Mo2 O6 Rb1 Y1 (P4/mmm, no. 123); PET-OMat-S (machine-learned potential) (remark: without LO-TO splitting); highest-frequency Γ mode without LO–TO splitting 730 cm^-1
C2 Ga1 V1 (P6_3mc, no. 186); DFT (PBE) (remark: without LO-TO splitting); highest-frequency Γ mode without LO–TO splitting 856 cm^-1
HfTiZr2O8 (I-42m), -1.5% biaxial strain in the (110) plane; DFT (PBE) (remark: without LO-TO splitting); highest-frequency Γ mode without LO–TO splitting 727 cm^-1
B3 Ga1 N2 P2 (P-6m2, no. 187); DFT-LDA (remark: without LO-TO splitting); highest-frequency Γ mode without LO–TO splitting 1140 cm^-1
niobium phosphide (I4_1md, no. 109); DFT (PBE) (remark: without LO-TO splitting); highest-frequency Γ mode without LO–TO splitting 382 cm^-1 [measured: highest zone-centre phonon = 389.2 cm⁻¹ (non-centrosymmetric body-centred tetragonal (NbAs type), single crystal, 300 K, polarized micro-Raman)]
L12 TaIr3 (Pm-3m, no. 221), +2.25% (001) biaxial strain; r2SCAN meta-GGA (remark: without LO-TO splitting); highest-frequency Γ mode without LO–TO splitting 171 cm^-1
Al3 As1 Ga1 Sb3 (Cm, no. 8); PET-MAD-S 1.6 (machine-learned potential) (remark: without LO-TO splitting); highest-frequency Γ mode without LO–TO splitting 344 cm^-1
ordered Cd0.5Zn0.5Te (P3m1, no. 156), at 1.5 gigapascals; DFT (PBE) (remark: without LO-TO splitting); highest-frequency Γ mode without LO–TO splitting 188 cm^-1
thortveitite-type cadmium pyroarsenate (C2/m, no. 12); DFT (PBEsol) (remark: without LO-TO splitting); highest-frequency Γ mode without LO–TO splitting 908 cm^-1
ordered Mg0.5Zn0.5O (R-3m, no. 166), uniaxial strain ε = -1% along [0001]; DFT (PBEsol) (remark: without LO-TO splitting); highest-frequency Γ mode without LO–TO splitting 539 cm^-1
Ge6 Si5 Sn1 (C2, no. 5), -2% (010) biaxial strain; DFT (PBEsol) (remark: without LO-TO splitting); highest-frequency Γ mode without LO–TO splitting 412 cm^-1
BiAsSeTe2 (R3m), on the lattice of BiSbSeTe2; PBE+D3(BJ) (remark: without LO-TO splitting); highest-frequency Γ mode without LO–TO splitting 179 cm^-1
Mg1 S2 (R-3m, no. 166), initial space group C2/m; revPBE+D4 (remark: without LO-TO splitting); highest-frequency Γ mode without LO–TO splitting 523 cm^-1
ScInN2 (R-3m), -4.5% uniaxial strain along [0001], other dimensions held; DFT (PBEsol) (remark: without LO-TO splitting); highest-frequency Γ mode without LO–TO splitting 612 cm^-1
vanadium mononitride (Fm-3m, no. 225), fixed NbN cell; DFT (PBE) (remark: doubtful; without LO-TO splitting); highest-frequency Γ mode without LO–TO splitting 100 cm^-1
K2 O6 Sb1 Ta1 (Fm-3m, no. 225); r2SCAN meta-GGA (remark: without LO-TO splitting); highest-frequency Γ mode without LO–TO splitting 887 cm^-1
CuPt-ordered Ga0.5Al0.5As; PBE+D3(BJ) (remark: without LO-TO splitting); highest-frequency Γ mode without LO–TO splitting 365 cm^-1
ordered Cd0.5Zn0.5Se (P-4m2, no. 115); Stillinger-Weber (force field) (remark: without LO-TO splitting); highest-frequency Γ mode without LO–TO splitting 315 cm^-1
α-quartz silicon dioxide, +1% (0001) biaxial strain; DFT (PBEsol) (remark: without LO-TO splitting); highest-frequency Γ mode without LO–TO splitting 1143 cm^-1 [measured: unstrained SiO2 (P3221): highest zone-centre phonon = 1157 cm⁻¹ (1.5 K, infrared reflectivity fit)]
Hf1 O9 Pb3 Zr2 (P3m1, no. 156), +3% equibiaxial strain in (0001), other strain components zero; DFT (PBEsol) (remark: without LO-TO splitting); highest-frequency Γ mode without LO–TO splitting 711 cm^-1
Cd1 Hg1 Se1 Te1 (R3m, no. 160), fixed MgHgSeTe cell; PET-OMat-S (machine-learned potential) (remark: without LO-TO splitting); highest-frequency Γ mode without LO–TO splitting 160 cm^-1
Cd1 S3 Se1 Zn3 (Cm, no. 8); r2SCAN meta-GGA (remark: without LO-TO splitting); highest-frequency Γ mode without LO–TO splitting 324 cm^-1
SnGeO4 (Cmmm), +0.5% uniaxial strain along [100]; rigid-ion Morse (force field) (remark: without LO-TO splitting); highest-frequency Γ mode without LO–TO splitting 913 cm^-1
Cd4 S1 Se1 Te2 (Pm, no. 6), +1.5% (001) biaxial strain; Stillinger-Weber (force field) (remark: without LO-TO splitting); highest-frequency Γ mode without LO–TO splitting 336 cm^-1
ordered CdS0.5Se0.5 (P3m1, no. 156), +1.5% (11-20) biaxial strain; DFT (PBE) (remark: without LO-TO splitting); highest-frequency Γ mode without LO–TO splitting 240 cm^-1
CsCu3S2 (C2/m); DFT (PBEsol) (remark: without LO-TO splitting); highest-frequency Γ mode without LO–TO splitting 326 cm^-1
ordered CsCl0.5Br0.5 (P4/mmm, no. 123); DFT (PBEsol) (remark: without LO-TO splitting); highest-frequency Γ mode without LO–TO splitting 94 cm^-1
cubic indium(III) arsenide (F-43m, no. 216), -1.5% (001) biaxial strain; DFT (PBEsol) (remark: without LO-TO splitting); highest-frequency Γ mode without LO–TO splitting 212 cm^-1 [measured: unstrained InAs (F-43m): highest zone-centre phonon = 217 cm⁻¹ (at room temperature, by Raman scattering)]
TiSiC2 (P3m1); PET-OMat-S (machine-learned potential) (remark: without LO-TO splitting); highest-frequency Γ mode without LO–TO splitting 779 cm^-1
ordered Si0.5Ge0.5 (Pmma, no. 51), -3% equibiaxial strain in (010), other strain components zero; Tersoff (force field) (remark: without LO-TO splitting); highest-frequency Γ mode without LO–TO splitting 565 cm^-1 [measured: Si0.5Ge0.5 (diamond-type random alloy, Fd-3m): highest zone-centre phonon = 490 cm⁻¹ (film, 300 K, Raman scattering)]
Ti3Nb3Al2C4 (P-3m1); SevenNet-l3i5 (machine-learned potential) (remark: without LO-TO splitting); highest-frequency Γ mode without LO–TO splitting 680 cm^-1
willemite-II Si3N4 (I-43d), at 8 GPa; DFT (PBEsol) (remark: without LO-TO splitting); highest-frequency Γ mode without LO–TO splitting 956 cm^-1 [measured: Si3N4 (beta, P63/m) at ambient pressure: highest zone-centre phonon = 1045 cm⁻¹ (ceramic, 300 K, micro-Raman)]